Calculations on Sr2Zn3Al (P-6m2) (ε_biax = +2% in the (11-20) plane) with PET-OMAD-S (machine-learned potential) yield a volume of 25 Å³/atom.
With v2-sregTM, we obtain for LuInCl6 (C2/c) (remark: doubtful) a hole mass (harmonic mean over directions) of 1.466 m_e.
Calculations on NaAlCr2O8 (C2/m) with HSE06 yield a computed smallest direct gap of 3.726 eV.
Calculations on Ni2AgCuSn4 (P-3m1) with HSE06 yield an energy of formation of -0.1 eV/atom.
Calculations on ordered Hf0.5Zr0.5Co2 (F-43m) with PBEsol (remark: without LO-TO splitting) yield a top optical phonon of 321 cm-1.
Calculations on Ca2Pt2In (Immm) with r2SCAN+SOC yield a density of states within about 0.2 eV of the Fermi level of 0.429 states/eV per atom.
With MACE-MPA-0 (machine-learned potential), we obtain for IrCuZn6 (Pmm2) a lowest optical phonon at the zone centre (negative if imaginary) of 71.47 cm⁻¹.
With PET-OMat-S (machine-learned potential), we obtain for CrPd2Ag (P4/mmm) (under 4 GPa pressure) a volume of 15 Å³/atom.
With PBEsol, we obtain for ThOF2 (Pmmn) a hole mass (harmonic mean over directions) of 0.973 m_e.
Calculations on Ta2PdSb3 (P-4m2) with PET-OMat-S (machine-learned potential) yield an elastic constant C44 of 62.18 GPa, a Poisson's ratio (Hill average) of 0.301, a longitudinal speed of sound in a polycrystal of 4.255 km/s, a transverse speed of sound in a polycrystal of 2.272 km/s and an elastic Debye temperature of 275.2 K.
With BEEF-vdW, we obtain for Ti2CrIr2NiAl2 (P-4m2) an energy of formation of -0.7 eV/atom.
With PET-MAD-S 1.6 (machine-learned potential), we obtain for Y5AgSe8 (I-4) a shear modulus (Hill average) of 17.28 GPa, a Young's modulus (Hill average) of 46.86 GPa, an elastic constant C11 of 100.4 GPa, an elastic constant C12 of 16.23 GPa, an elastic constant C13 of 34.21 GPa and an elastic constant C33 of 124.2 GPa.
Calculations on Sc2MnCdC (P4/mmm) with SOGGA (remark: not the ground state; doubtful) yield a density of states within about 0.2 eV of the Fermi level of 0.694 states/eV per atom.
With r²SCAN, we obtain for BaSrMnZn2As2O2 (I4mm) a lattice constant a of 4.180 Å, a lattice constant c of 19.12 Å, a density of 5.889 g/cm³ and a mean distance to the nearest neighbour of 2.434 Å.
With LDA, we obtain for stannite-type Ag2ZnGeS4 a mean electron mass of 0.10 m_e.
With BEEF-vdW, we obtain for ordered Y2Hf1.5Zr1.5O9 (Cm) a hole mass (harmonic mean over directions) of 1.436 m_e.
With r²SCAN, we obtain for BaPd2Al5 (Immm) an energy of formation of -0.6 eV/atom.
Calculations on HfTaAl (P63/mmc) (on the lattice of HfZrAl) with PBEsol (remark: doubtful) yield a density of states within about 0.2 eV of the Fermi level of 0.469 states/eV per atom.
Calculations on Al2SiO5 (Pnnm) ([100]–[001] shear strain: +5.4%) with HSE06 yield a computed smallest direct gap of 6.800 eV. As measured, unstrained Al2SiO5 (andalusite, Pnnm) has a band gap of 9.2 eV (300 K, normal-incidence specular reflectance).
With N12, we obtain for Pb3Hg2S5 (C2/m) a hole mass (harmonic mean over directions) of 0.524 m_e.
With MS0, we obtain for Au5Al (P4/mmm) (ε_biax = +1.6% in the (001) plane) (remark: doubtful) an energy relative to the unstrained cell of 2.371 meV/atom.
Calculations on CdSr2RhO5 (Immm) (-0.75% biaxial strain in the (001) plane) with r²SCAN yield a volume of 14 Å³/atom.
Calculations on Na3TaSe4 (I-42m) with AM05 (remark: doubtful: it includes the strain energy of another functional's geometry) yield an energy of formation of -0.9 eV/atom.
With HSE06, we obtain for Fe2NiSn3 (Cmmm) a lowest optical phonon at the zone centre (negative if imaginary) of 76.84 cm⁻¹.
With PBEsol+DMFT, we obtain for CaRhIn2 (Cmcm) a largest lasting moment of a d shell in the paramagnet of 0.048 μB, a largest instantaneous moment of a d shell of 1.075 μB and a mass enhancement of the quasiparticles of 1.040.
Calculations on Nb2TiMo (P4/mmm) (lattice parameters set to Nb2WMo values) with LDA yield a density of states within about 0.2 eV of the Fermi level of 1.319 states/eV per atom and a mean Fermi velocity of 4.114 10⁵ m/s.
With PBEsol, we obtain for Ni5Pd (P4/mmm) (non-spin-polarized) a density of states within about 0.2 eV of the Fermi level of 2.844 states/eV per atom and an energy relative to the ferromagnetic start of 52.39 meV per Ni atom.
Calculations on ZrMoSi2C4 (P3m1) with MACE-MPA-0 (machine-learned potential) (remark: doubtful: it relaxed to a cell whose proportions differ from the given one's by over 8%) yield a lowest optical phonon at the zone centre (negative if imaginary) of 82.30 cm⁻¹.
With HSE06, we obtain for PtPdSi2 (P4/mmm) a computed band gap of 0.0 eV.
With r²SCAN, we obtain for Sr2CrNbO6 (Fm-3m) (spins antiparallel between neighbouring (001) planes) a volume of 12 Å³/atom.
Calculations on B20 cobalt monogermanide (P2_13) ((001) biaxial strain, ε∥ = -3.6%, ε⊥ = 0) with HSE06 yield a computed band gap of 0.0 eV. Experiment gives unstrained CoGe (P213) a band gap of 0 eV (metallic, no gap).
With HSE06+D3, we obtain for body-centered cubic argon a density of 1.529 g/cm³, a mean distance to the nearest neighbour of 3.834 Å, a lattice constant a of 4.427 Å and a mean distance from the Ar site to its 8 nearest neighbours of 3.834 Å. Experiment gives Ar (solid, Fm-3m) a density of 1636 kg/m³ (solid).